{"compound": "ScBiO3", "space_group": "Pnma", "system": "-3% uniaxial strain along [100]", "method": "WC", "calculated Eg (direct) [eV]": 2.765}
{"compound": "GeSi2O6", "space_group": "C2", "system": "-2.4% biaxial strain in the (001) plane", "method": "rigid-ion Morse (force field)", "atomic volume [Å³/atom]": 13.2}
{"compound": "AgCuNi2", "space_group": "F-43m", "method": "r2SCAN", "ρ_calc [g cm⁻³]": 9.622, "mean nearest-neighbor separation [Å]": 2.530, "a [Å]": 5.842, "mean distance d_avg of the 8 nearest atoms from the Ag site [Å]": 2.530}
{"compound": "InLuSi2O7", "space_group": "C2", "method": "PBE", "atomic volume [Å³/atom]": 12.7}
{"compound": "Li4CaCdGe2", "space_group": "R-3m", "method": "SevenNet-0 (machine-learned potential)", "C11 [GPa]": 66.98, "C12 [GPa]": 23.28, "C13 [GPa]": 20.50, "C33 [GPa]": 45.52, "C44 [GPa]": 1.19}
{"compound": "zinc-blende BP", "space_group": "F-43m", "method": "PBE", "direction-averaged optical dielectric constant": 9.158, "long-wavelength index of refraction (isotropic average)": 3.026, "Δn (ne − no)": 0.000, "measured": "electronic permittivity = 8.2 (zinc-blende), refractive index = 3.26 (at 514.5 nm, 298 K, Brewster angle)"}
{"compound": "MnPtPdNi", "space_group": "Pmmm", "method": "PBEsol", "density of states N(E) averaged over approximately EF ± 0.2 eV [states/eV per atom]": 0.953, "mean Fermi speed [10⁵ m/s]": 3.166, "spin polarization around the Fermi energy [%]": 7.82, "highest spin magnetic moment among all atomic sites [μB]": 3.493}
{"compound": "zircon-type HfSiO4", "method": "PBE", "atomic volume [Å³/atom]": 11.1, "measured": "volume = 10.73 Å³/atom (diffraction)"}
{"compound": "wurtzite AlAs", "space_group": "P63mc", "method": "PBE", "ρ_calc [g cm⁻³]": 3.593, "mean nearest-neighbor separation [Å]": 2.480, "a [Å]": 4.045, "cell length c [Å]": 6.648, "mean distance d_avg of the 4 nearest atoms from the As site [Å]": 2.482, "measured": "AlAs (zincblende, F-43m): density = 3.76 g/cm³ (calculated from lattice parameter)"}
{"compound": "Cd2SeTe", "space_group": "P-4m2", "method": "HSE06@PBE", "calculated band gap [eV]": 1.21}
{"compound": "ordered YTa0.5Nb0.5O4", "space_group": "P2", "system": "at 12 GPa", "method": "PBE", "remark": "doubtful: the k-points may have missed a band edge, or a crossing of bands", "me* [m₀]": 3.22}
{"compound": "CsI", "space_group": "Fm-3m", "system": "-3% biaxial strain in the (001) plane", "method": "LAK", "remark": "without LO-TO splitting", "highest-frequency Γ mode without LO–TO splitting [cm-1]": 86, "measured": "unstrained CsI (Pm-3m): highest zone-centre phonon = 63.7 cm⁻¹ (give or take 1.7)"}
{"compound": "Ti3Sr2BaO9", "space_group": "P-3m1", "method": "LDA", "remark": "doubtful: it includes the strain energy of another functional's geometry", "formation energy per atom [eV/atom]": -3.54}
{"compound": "Ni6TaHf", "space_group": "P-6m2", "method": "r2SCAN+rVV10", "density of states N(E) averaged over approximately EF ± 0.2 eV [states/eV per atom]": 0.424}
{"compound": "AlGaZnS4", "space_group": "I-4", "method": "HSE06@PBE", "calculated band gap [eV]": 4.05}
{"compound": "TiCr3O6", "space_group": "R3", "system": "-1% uniaxial strain along [1-100]", "method": "PBEsol", "magnetic moment per atom [Bohr magnetons per atom]": 0.20}